Calculations on Ru₈Ir in I4/mmm with HSE06 yield a computed bandgap energy of 0.0 eV.
Calculations on Rh₂Sc₇Se₂ (010) in Imm2 (14.0 Å slab) with HSE06 yield a computed bandgap energy of 0.0 eV.
In the lab, RuAl (Pm-3m) shows a band gap of 0 eV (metallic, no gap). With v2-sregTM, we obtain for B2 ruthenium monoaluminide a computed bandgap energy of 0.0 eV.
With HSE06, we obtain for a (001) film of TiRh (about 8 Å thick, with Ni for the outermost Rh) a computed bandgap energy of 0.0 eV.
Experiment gives bulk V3B2 (P4/mbm) a band gap of 0 eV (metallic, no gap). With HSE06, we obtain for V₃B₂ (101) in P4/mbm (9.2 Å slab) a computed bandgap energy of 0.0 eV.
With HSE06, we obtain for the (100) surface of MgAg2Cu in I4/mmm (8.0 Å film) a computed bandgap energy of 0.0 eV.
Calculations on Au₃Zr₂Mg in P4/mmm with HSE06 yield a computed bandgap energy of 0.0 eV.
Calculations on TiTaNbIr in F-43m with r2SCAN yield a computed bandgap energy of 0.0 eV.